DFT results

With PBE, we obtain for the (10-10) surface of WVN2 [P-3m1] (4.9 Å film) a specific surface energy of 2.0 J/m2.

With r2SCAN, we obtain for Sn substituting for Zr (6-fold site) in Zr4Ni2N [Fd-3m] (1 in 16) a substitutional energy of -0.2 eV.

With EAM (force field), we obtain for ordered W0.25Mo0.75 [P2/m] a V/N of 16 Å^3/atom.

With PBE, we obtain for the (11-20) face of intermetallic BaAgBi [P63/mmc] (9.8 Å film) an ionisation energy of 3.5 eV.

Calculations on a neutral O-site vacancy in double perovskite FeCrLa2O6 [R-3] (30-atom cell, from the pure elements) with PBEsol yield a defect formation enthalpy ΔH_f of 4.5 eV.

Calculations on the (10-10) face of gallium nitride (GaN) (5.5 Å film) with LDA yield an electron affinity (EA) of 4.1 eV. As measured, the (10-10) surface of GaN (P63mc) has an electron affinity of 4.06 eV ((10-10) face, scanning tunnelling spectroscopy in vacuum).

With r2SCAN, we obtain for CdK4AsP [R3m] a V/N of 37 Å^3/atom.

With PET-OMat-S+D3(BJ) (machine-learned potential), we obtain for the (110) face of zinc blende ZnS [F-43m] (5.7 Å film) a specific surface energy of 0.7 J/m2.